According to DFT (r2SCAN), TiAl3MgLiSi2O12 [#4] has a net magnetic moment of 0.00 μB per atom.
According to DFT (r2SCAN), Ir11Rh12Tb8Ba4 [#10] has a shear modulus of 46 GPa and a Young's modulus of 124 GPa.
At the DFT (r2SCAN) level, TaLaOF6 [#4] shows a formation energy of -3.86 eV per atom.
According to DFT (r2SCAN), Sc3Zr6C8 [R3] has a largest atomic moment of 0.03 μB, a magnetisation of 0.04 T and a size of the spin polarisation at Fermi level of 50 %.
At the r2SCAN+rVV10 level, Zn2Be8PoTe9 [P1] shows a volume of 23.7 Å³ per atom.
According to r2SCAN+rVV10, GeOsS [#14] has a formation energy of -0.25 eV per atom.
At the r2SCAN+rVV10 level, MgCu2SiSe4 [#121] shows a volume of 21.7 Å³ per atom. Experiment gives MgCu2SiSe4 (Pmn21) a volume of 21.98 Å³/atom (293 K, diffraction).
At the DFT (r2SCAN) level, NaLiO [Pnma] shows a calculated band gap of 4.54 eV.
According to DFT (r2SCAN), a neutral O-site vacancy (VO) in Mn3BaO6 [#12] (O-rich) has a formation energy of 1.93 eV.
According to hybrid DFT (HSE06), Bi31CmO16Se32 [P4mm] has a calculated band gap of 1.22 eV.
At the hybrid DFT (HSE06) level, NiGd4Ge3O13 [#173] shows a calculated least direct gap of 4.97 eV.
According to hybrid DFT (HSE06), GaTlSe2 [#115] has a calculated band gap of 0.42 eV. In experiments on GaTlSe2 (monoclinic, C2/c), the band gap is 1.95 eV (indirect).